compound & symmetry & method & result & experimental value \\
\hline
KCdYF6 & P312 & PET-MAD-S 1.6 (machine-learned potential) & Hill-averaged shear modulus GH 10.90 GPa; VRH Young's modulus 28.91 GPa; C11 68.12 GPa; C12 43.25 GPa; C13 22.07 GPa; C33 18.92 GPa & - \\
Nb4TiCN4 & P-6m2 & PET-OMat-S (machine-learned potential) & Hill-averaged shear modulus GH 183.7 GPa; VRH Young's modulus 454.1 GPa; C11 521.6 GPa; C12 159.1 GPa; C13 135.3 GPa; C33 696.3 GPa & Nb4TiCN4 (alloy, Fm-3m): Young's modulus = 460 GPa (sound velocity) \\
MgGe4Se5 & C2/m & SevenNet-l3i5 (machine-learned potential) & Hill-averaged shear modulus GH 31.52 GPa; VRH Young's modulus 79.36 GPa; Voigt-Reuss-Hill Poisson ratio ν_VRH 0.259; isotropic aggregate VP 4.326 km/s; transverse elastic wave velocity in the polycrystal 2.467 km/s; Debye characteristic temperature from elastic data 288.0 K & - \\
Cd2Hg2SeTe3 & R3m & PET-OMAD-S (machine-learned potential) & Hill-averaged shear modulus GH 12.52 GPa; VRH Young's modulus 34.16 GPa; C11 62.56 GPa; C12 32.59 GPa; C13 29.95 GPa; C33 67.34 GPa & - \\
Al6CuRh & #123 & MACE-MPA-0 (machine-learned potential) & Hill-averaged shear modulus GH 35.26 GPa; VRH Young's modulus 96.09 GPa; C11 162.7 GPa; C12 96.72 GPa; C13 90.96 GPa; C33 167.2 GPa & - \\
LiO4SbZn & #82 & DFT (PBEsol) & Hill-averaged shear modulus GH 14.89 GPa; VRH Young's modulus 40.23 GPa; C11 44.27 GPa; C12 38.85 GPa; C13 53.10 GPa & - \\
ILi4N & #166 & PET-MAD-S 1.6 (machine-learned potential) & Hill-averaged shear modulus GH 23.00 GPa; VRH Young's modulus 57.10 GPa; C11 69.37 GPa; C12 28.97 GPa; C13 16.91 GPa; C33 67.67 GPa & - \\
ordered IrIn0.5Ga0.5 & #123 & MACE-MPA-0 (machine-learned potential) & Hill-averaged shear modulus GH 65.48 GPa; VRH Young's modulus 177.8 GPa; C11 338.3 GPa; C12 118.8 GPa; C13 177.8 GPa; C33 255.8 GPa & - \\
Al2MoRh3 & #123 & PET-OMat-S (machine-learned potential) & Hill-averaged shear modulus GH 120.8 GPa; VRH Young's modulus 304.9 GPa; C11 386.2 GPa; C12 99.51 GPa; C13 160.9 GPa; C33 312.0 GPa & - \\
AgPdSc & #63 & PET-MAD-S 1.6 (machine-learned potential) & Hill-averaged shear modulus GH 30.71 GPa; VRH Young's modulus 83.34 GPa; Voigt-Reuss-Hill Poisson ratio ν_VRH 0.357; isotropic aggregate VP 4.111 km/s; transverse elastic wave velocity in the polycrystal 1.940 km/s; Debye characteristic temperature from elastic data 249.9 K & - \\
AuCaGaPd & #160 & PET-OMAD-S (machine-learned potential) & Hill-averaged shear modulus GH 24.53 GPa; VRH Young's modulus 64.36 GPa; C11 128.0 GPa; C12 70.37 GPa; C13 29.54 GPa; C33 58.93 GPa & - \\
AlCo3Mn2 & #65 & MACE-MPA-0 (machine-learned potential) & Hill-averaged shear modulus GH 102.4 GPa; VRH Young's modulus 256.1 GPa; Voigt-Reuss-Hill Poisson ratio ν_VRH 0.250; isotropic aggregate VP 6.464 km/s; transverse elastic wave velocity in the polycrystal 3.731 km/s; Debye characteristic temperature from elastic data 541.7 K & - \\